Crystal & Space group & System & expt. & Method & Remark & Result \\
\hline
tetragonal Au1 Ir2 Zr1 & P4/mmm, #123 & -1% uniaxial strain along [001] & - & PET-OMAD-S (machine-learned potential) & - & strain energy 1.311 meV/atom; σ (uniaxial, tension positive) -2.661 GPa \\
alpha-Ta2C & - & -1.5% biaxial strain in the (11-20) plane & - & TASK & doubtful & avg. Fermi velocity vF 5.116 10⁵ m/s \\
monoclinic Al1 As2 Ga3 N2 & Pm, #6 & +2% biaxial strain in the (001) plane, other dimensions held & - & GGA-PBEsol & - & density of electronic states g(E) within roughly 0.2 eV on either side of the Fermi level 0.040 states/eV per atom; strain energy 8.437 meV/atom; ⟨σ∥⟩ (tension positive) 4.111 GPa \\
orthorhombic Ga1 Mn4 V3 & Pmmm, #47 & - & - & rVV10 & doubtful & Ku -0.090 MJ/m³; mL (most magnetic element) 0.024 μ_B; Poisson's ratio (Voigt–Reuss–Hill average) 0.278; polycrystalline longitudinal sound velocity 6.806 km s⁻¹; transverse sound velocity vt of the polycrystalline aggregate 3.772 km s⁻¹; θD from elastic constants 543.0 K \\
tetragonal Ta8 W1 & I4/mmm, #139 & - & - & PET-MAD-S 1.6 (machine-learned potential) & - & lowest zone-center optical phonon frequency (negative if imaginary) 65.92 cm-1 \\
TiMo3Se6Te2 & Cm & - & - & rev-vdW-DF2 & - & volume 22.1 Å^3/atom \\
beta-SnSe & - & +3% biaxial strain in the (001) plane, other dimensions held & unstrained SnSe (orthorhombic, distorted NaCl, Pnma): hole mass 0.15 m_e & r2SCAN meta-GGA & - & hole conductivity effective mass (directional harmonic mean) 0.124 m_e \\
chalcopyrite ZnSiAs2 & - & -2.4% biaxial strain in the (110) plane & - & GGA-PBEsol & - & volume 20.7 Å^3/atom \\
orthorhombic Cu1 La2 N3 & Immm, #71 & +2.4% biaxial strain in the (100) plane, other dimensions held & - & HSE06 hybrid DFT & doubtful & spin polarization near EF -63.67 % \\
Ti2SiWC4 & P3m1 & - & - & PBEsol+DMFT & - & maximum dynamically screened moment of a d shell in the paramagnetic state 0.106 μ_B; largest instantaneous d-shell magnetic moment 1.488 μ_B; mass enhancement factor 1.056 \\
Ru2Co3Ni2 & R3m & - & - & r2SCAN meta-GGA & not the ground state & calculated band gap 0.00 eV \\
orthorhombic Se2 Sn1 Sr1 & Pmc2_1, #26 & - & - & r2SCAN meta-GGA & - & volume 30.2 Å^3/atom \\
tetragonal Au1 Ti1 Tl2 & P4/mmm, #123 & - & - & SCAN+rVV10 & - & formation enthalpy -0.01 eV/atom \\
hexagonal Fe1 Ga1 U1 & P-62m, #189 & +1.6% uniaxial strain along [0001] & - & r2SCAN meta-GGA & doubtful & net magnetic moment μ 0.20 Bohr magnetons per atom \\
rhombohedral Ca1 Cl6 In1 Pb1 Tl1 & R3, #146 & - & - & r2SCAN meta-GGA & doubtful & hole conductivity effective mass (directional harmonic mean) 4.185 m_e \\
CaPbTe2 & P4/mmm & - & - & GW (G0W0@PBEsol) & - & calculated band gap 1.40 eV \\
GeH4 & Pmma & - & - & mTASK & - & density of electronic states g(E) within roughly 0.2 eV on either side of the Fermi level 0.130 states/eV per atom \\
cyclohexaselenium (Se) & - & - & Se (P3221): smallest direct gap 1.95 eV (at an unstated temperature) & HSE06+D3 & doubtful: two programs disagree under rev-vdW-DF2 & calculated smallest valence-to-conduction band gap at the same k-point 2.640 eV \\
Ca3YNP2 & Immm & -1.5% uniaxial strain along [001] & - & GGA-PBEsol & - & hole conductivity effective mass (directional harmonic mean) 0.249 m_e; strain energy 2.232 meV/atom; σ (uniaxial, tension positive) -2.158 GPa \\
CdTiO3 & Pnma & - & CdTiO3 (Pna21): volume 11.03 Å³/atom (diffraction) & GGA-PBEsol & - & volume 10.9 Å^3/atom \\
rhombohedral Ni1 Pt2 Si3 & R3m, #160 & -1% biaxial strain in the (11-20) plane & - & GGA-PBEsol & - & volume 15.1 Å^3/atom \\
orthorhombic Cd1 Hg4 Se4 Te1 & Imm2, #44 & - & - & PET-OMat-S+D3(BJ) (machine-learned potential) & - & lowest zone-center optical phonon frequency (negative if imaginary) 16.77 cm-1 \\
orthorhombic C1 N3 Si4 & Cmmm, #65 & - & - & revTPSS & doubtful: it includes the strain energy of another functional's geometry & formation enthalpy 0.23 eV/atom \\
orthorhombic Ag3 Ni1 O6 & Cmmm, #65 & - & - & GGA-PBEsol & - & volume 12.2 Å^3/atom \\